Benchmark for NaEu(C2O4)(SO3)·3H2O (P-1)

Volume. Calculations give 10.54 Å³/atom with r2SCAN+rVV10. In the lab it is 10.64 Å³/atom (100 K, diffraction).